We ran HSE06, with r2SCAN's spin-orbit correction on the cadmium aluminum tin arsenide CdAl₂SnAs₄ (space group I-42m) (light: sun, lifetime: 1, gap: HSE06, bands: semilocal) and found that its theoretical absorber band gap in the cell is 1.35 eV.

When the lithium lead sulfide Li₂Pb₂S₃ (space group C2/m) is calculated with HSE06, with r2SCAN's spin-orbit correction, the theoretical absorber band gap in the cell is 1.18 eV.

When Rb7K2Pt2C4I5 (space group C2/m) (light: sun, lifetime: 1, gap: HSE06, bands: semilocal, hole mobility: 1) is calculated with HSE06, with r2SCAN's spin-orbit correction (remark: with an input set by hand), the theoretical absorber band gap in the cell is 1.55 eV.

We ran HSE06, with r2SCAN's spin-orbit correction and a shift set by hand on the mercury zinc selenide HgZn₄Se₅ (space group P2₁) (light: lamp, lifetime: 1, gap: HSE06, bands: semilocal, electron mobility: 410, hole mobility: 23, shift: 0.12) (remark: with an input set by hand) and found that its theoretical absorber band gap in the cell is 1.88 eV.

When Zn₂SeS (space group Pna2₁) (light: 405, lifetime: 1, gap: HSE06, bands: semilocal) is calculated with HSE06, with r2SCAN's spin-orbit correction, the theoretical absorber band gap in the cell is 2.91 eV.

When TeS7 (space group P21) (light: 450, lifetime: 1, gap: G0W0, bands: semilocal) is calculated with G0W0 from r2SCAN, with r2SCAN's spin-orbit correction, the theoretical absorber band gap in the cell is 3.00 eV.

When SbI2Cl (space group P21) is calculated with HSE06, with r2SCAN's spin-orbit correction, the theoretical absorber band gap in the cell is 2.44 eV.

When the lithium silver aluminum telluride LiAgAl₂Te₄ (space group Pc) is calculated with HSE06, with r2SCAN's spin-orbit correction, the theoretical absorber band gap in the cell is 2.59 eV.

When the bismuth magnesium telluride Bi₂Mg₈Te₅ (space group C2) (light: 520, lifetime: 1, gap: G0W0, bands: semilocal) is calculated with G0W0 from r2SCAN, with r2SCAN's spin-orbit correction, the theoretical absorber band gap in the cell is 2.45 eV.

When the silver indium aluminum telluride Ag₂InAlTe₄ (space group I-4) (light: sun, lifetime: 1, gap: HSE06, bands: semilocal) is calculated with HSE06, with r2SCAN's spin-orbit correction, the theoretical absorber band gap in the cell is 1.34 eV.

When MgZn2Se3 (space group Cc) is calculated with HSE06, with r2SCAN's spin-orbit correction, the theoretical absorber band gap in the cell is 2.67 eV.

We ran HSE06, with r2SCAN's spin-orbit correction on Ga3AlAs4 (space group I-42m) (light: sun, lifetime: 1, gap: HSE06, bands: semilocal) and found that its theoretical absorber band gap in the cell is 1.60 eV. Measurements on Ga0.75Al0.25As (alloy, F-43m) find a band gap of 1.81 eV (film, 300 K, direct, reflectivity).

We ran HSE06, with r2SCAN's spin-orbit correction on Zn₂GaAlSb₂Se₂ (space group P2₁) (light: sun, lifetime: 1, gap: HSE06, bands: semilocal) and found that its theoretical absorber band gap in the cell is 1.78 eV.

We ran HSE06, with r2SCAN's spin-orbit correction on the indium aluminum arsenide InAlAs₂ (space group Pna2₁) (light: sun, lifetime: 1, gap: HSE06, bands: semilocal) and found that its theoretical absorber band gap in the cell is 1.50 eV.

We ran G0W0 from r2SCAN, with r2SCAN's spin-orbit correction on RhSCl (space group P6₃mc) (light: 405, lifetime: 1, gap: G0W0, bands: semilocal) and found that its theoretical absorber band gap in the cell is 2.24 eV.

When the magnesium zinc telluride MgZnTe₂ (space group I-42d) (light: 450, lifetime: 1, gap: HSE06, bands: semilocal) is calculated with HSE06, with r2SCAN's spin-orbit correction, the theoretical absorber band gap in the cell is 2.47 eV.

When the lithium gallium tin phosphide LiGaSn₂P₄ (space group I-4) (light: lamp, lifetime: 1, gap: HSE06, bands: semilocal) is calculated with HSE06, with r2SCAN's spin-orbit correction, the theoretical absorber band gap in the cell is 1.64 eV.

When TeS5 (space group C2) (light: 450, lifetime: 1, gap: HSE06, bands: semilocal) is calculated with HSE06, with r2SCAN's spin-orbit correction, the theoretical absorber band gap in the cell is 2.15 eV.

We ran HSE06, with r2SCAN's spin-orbit correction on the potassium lead oxide K₂Pb₂O₃ (space group I2₁3) (light: 450, lifetime: 1, gap: HSE06, bands: semilocal) and found that its theoretical absorber band gap in the cell is 1.66 eV.

We ran HSE06, with r2SCAN's spin-orbit correction and a shift set by hand on defect chalcopyrite ZnGa₂Se₄ (space group I-4) (light: 520, lifetime: 1, gap: HSE06, bands: semilocal, shift: -0.19) (remark: with an input set by hand) and found that its theoretical absorber band gap in the cell is 2.17 eV. In the lab, ZnGa2Se4 (I-4) shows a band gap of 2.2 eV (defect chalcopyrite, 298 K, approximate).

When Rb₅K₄Pt₂C₄I₅ (space group C2/m) (light: sun, lifetime: 1, gap: HSE06, bands: semilocal) is calculated with HSE06, with r2SCAN's spin-orbit correction, the theoretical absorber band gap in the cell is 1.46 eV.

We ran HSE06, with r2SCAN's spin-orbit correction on the indium gallium nitride InGa₃N₄ (space group P6₃mc) and found that its theoretical absorber band gap in the cell is 2.32 eV. When InGa3N4 (alloy, P63mc) is measured, the band gap is 2.55 eV (film, 105 nm, 295 K, optical transmission).

When BaSbS₂F (space group Pnma) (light: 638, lifetime: 1, gap: HSE06, bands: semilocal, shift: 0.8) is calculated with HSE06, with r2SCAN's spin-orbit correction and a shift set by hand (remark: with an input set by hand), the theoretical absorber band gap in the cell is 1.73 eV.

When the magnesium mercury cadmium telluride Mg₂HgCdTe₄ (space group Pmn2₁) is calculated with HSE06, with r2SCAN's spin-orbit correction, the theoretical absorber band gap in the cell is 1.68 eV.

We ran HSE06, with r2SCAN's spin-orbit correction on the zinc aluminum tin arsenide ZnAl₂SnAs₄ (space group I-42m) (light: sun, lifetime: 1, gap: HSE06, bands: hse06) and found that its theoretical absorber band gap in the cell is 1.52 eV.

When AgMgCdInTe₄ (space group I-4) (light: sun, lifetime: 1, gap: HSE06, bands: semilocal) is calculated with HSE06, with r2SCAN's spin-orbit correction, the theoretical absorber band gap in the cell is 1.34 eV.

We ran G0W0 from r2SCAN, with r2SCAN's spin-orbit correction on wurtzite ZnSe (light: 520, lifetime: 1, gap: G0W0, bands: semilocal) and found that its theoretical absorber band gap in the cell is 2.57 eV. Experimentally, ZnSe (P63mc) has a band gap of 2.8 eV (wurtzite).

We ran HSE06, with r2SCAN's spin-orbit correction on the calcium lead telluride Ca₂PbTe₃ (space group I4/mmm) and found that its theoretical absorber band gap in the cell is 1.00 eV.

When Ca₂MgCdAs₂I₂ (space group P3m1) (light: 450, lifetime: 1, gap: HSE06, bands: semilocal) is calculated with HSE06, with r2SCAN's spin-orbit correction, the theoretical absorber band gap in the cell is 1.92 eV.

We ran HSE06, with r2SCAN's spin-orbit correction on Cu₃In₃Ga₂P₂S₆ (space group P-42c) and found that its theoretical absorber band gap in the cell is 1.60 eV.

We ran HSE06, with r2SCAN's spin-orbit correction on LiCd2InTe4 (space group I-4) and found that its theoretical absorber band gap in the cell is 1.53 eV.

When the potassium copper sulfide KCuS (space group P6₃/mmc) is calculated with HSE06, without spin-orbit coupling, the theoretical absorber band gap in the cell is 1.73 eV.